{"compound": "kappa-Hf9Mo4Co", "method": "r²SCAN, intrinsic part, bands filled at 300 K", "spin Hall conductivity in r2SCAN with the spin along its own flow [ħ/e S/cm]": 333, "spin Hall conductivity in r2SCAN [ħ/e S/cm]": -182}
{"compound": "inverse spinel NiFe2O4", "space_group": "#91", "system": "temperature: 300", "method": "Boltzmann equation in the hybrid HSE06", "mean width of the phonons, as a share of their frequency, at 300 K by the Boltzmann equation in HSE06 [%]": 1.42, "share of the lattice thermal conductivity that is tunnelling between modes at 300 K by the Boltzmann equation in HSE06 [%]": 2.82}
{"compound": "V4O7F5", "space_group": "#1", "system": "gap: G0W0, wavelength: 365, period: 100, width: 30, height: 150", "method": "Meep, on r²SCAN+U with the gap of VASP's G0W0 from r²SCAN", "wire-grid extinction ratio at 365 nm [dB]": 2.4, "wire-grid transmittance at 365 nm [%]": 91}
{"compound": "Hf8C3N2", "space_group": "#12", "system": "(221) slab", "method": "r²SCAN", "surface energy [J/m2]": 1.95}
{"compound": "Dy2Pd2Ga", "space_group": "Immm", "method": "r²SCAN", "density [g/cm³]": 9.89, "energy above competing phases [meV/atom]": 39, "states at Fermi level [per eV per atom]": 0.53}
{"compound": "ferroelectric LiTaO3", "space_group": "R3c", "method": "Meep, on r²SCAN with the gap of HSE06", "wire-grid extinction ratio at 193 nm [dB]": 36.9, "wire-grid transmittance at 193 nm [%]": 19}
{"compound": "Tl3BS3", "space_group": "#11", "method": "r²SCAN", "volume [Å³/atom]": 26.0, "measured": "volume 24.98 Å³/atom (diffraction)"}
{"compound": "NdSiBO5", "space_group": "P31", "method": "r²SCAN", "density [g/cm³]": 4.90, "energy above competing phases [meV/atom]": -23}
{"compound": "LiInGe2Se6", "space_group": "#9", "method": "HSEsol", "static dielectric constant": 8.9}
{"compound": "9R Li", "system": "(10-17) slab", "method": "r²SCAN+rVV10", "surface energy [J/m2]": 0.55}
{"compound": "gallium titanium nitride (GaTi4N3)", "space_group": "#194", "method": "r²SCAN, from the optical spectrum", "plasma energy of the free electrons [eV]": 1.71}
{"compound": "Ag9AlS6", "space_group": "P1", "method": "r²SCAN", "density [g/cm³]": 6.28, "energy above competing phases [meV/atom]": 1, "cohesive energy [eV/atom]": 3.27}
{"compound": "copper aluminum sulfide (Cu2AlS3)", "space_group": "#9", "method": "HSE06", "density [g/cm³]": 3.73, "energy above competing phases [meV/atom]": 60}
{"compound": "CdZnSi2As4", "space_group": "#82", "system": "(102) slab", "method": "r²SCAN+rVV10", "surface energy [J/m2]": 0.85}
{"compound": "strontium zinc germanide (Sr4Zn3Ge)", "space_group": "#25", "method": "r²SCAN", "density [g/cm³]": 4.17, "energy above competing phases [meV/atom]": 46, "cohesive energy [eV/atom]": 2.27, "states at Fermi level [per eV per atom]": 0.62}
{"compound": "KNdMnWO6", "space_group": "#4", "method": "r²SCAN+U", "bulk modulus [GPa]": 125}
{"compound": "sodium strontium arsenide (NaSrAs)", "space_group": "#189", "method": "r²SCAN+rVV10", "bulk modulus [GPa]": 39}
{"compound": "lithium copper antimonide (Li2CuSb)", "space_group": "#216", "method": "GGA-PBEsol", "density [g/cm³]": 5.43, "energy above competing phases [meV/atom]": 23}
{"compound": "AgNi2SeO6", "space_group": "#1", "method": "r²SCAN+U", "volume [Å³/atom]": 10.6}
{"compound": "gamma-Ca2SiO4", "space_group": "#62", "method": "PBE0", "calculated band gap [eV]": 6.67}
{"compound": "thallium bismuth sulfide (TlBiS2)", "space_group": "#166", "method": "perturbation theory (r²SCAN)", "electronic permittivity, as AMSET was given it": 12.5}
{"compound": "K2Cd2Si2O7", "space_group": "#20", "method": "PBE0, of the electrons alone, at long wavelengths", "birefringence": 0.037, "refractive index": 1.636}
{"compound": "lanthanum gadolinium oxide (La3GdO)", "space_group": "#221", "system": "(111) slab", "method": "r²SCAN+rVV10", "surface energy [J/m2]": 0.99}
{"compound": "CdAsP", "space_group": "#33", "method": "HSEsol", "volume [Å³/atom]": 24.5}
{"compound": "Li2BeGeSe4", "space_group": "#82", "method": "r²SCAN", "net magnetic moment [μB/atom]": 0.00}
{"compound": "Mg3SeS2", "space_group": "#164", "method": "r²SCAN", "density [g/cm³]": 3.22, "energy above competing phases [meV/atom]": 15, "cohesive energy [eV/atom]": 3.85}
{"compound": "intermetallic TaAl2", "space_group": "#62", "method": "the bands' velocities (r²SCAN, with PBEsol's spin-orbit correction)", "plasma energy in r2SCAN [eV]": 3.79}
{"compound": "hafnium nitride (Hf4N3)", "space_group": "#12", "method": "r²SCAN", "volume [Å³/atom]": 13.2}
{"compound": "sodium tungsten nitride (Na3WN3)", "space_group": "#9", "method": "r²SCAN", "bulk modulus [GPa]": 58}
{"compound": "SiTeS", "space_group": "#12", "method": "r²SCANh", "volume [Å³/atom]": 33.1}
{"compound": "tin molybdenum oxide (SnMoO2)", "space_group": "#12", "method": "Meep, on r²SCAN", "wire-grid extinction ratio at 365 nm [dB]": 14.1, "wire-grid transmittance at 365 nm [%]": 60}
{"compound": "calcium aluminum arsenide (Ca3Al2As4)", "space_group": "#15", "method": "r²SCAN", "formation energy [eV/atom]": -1.15}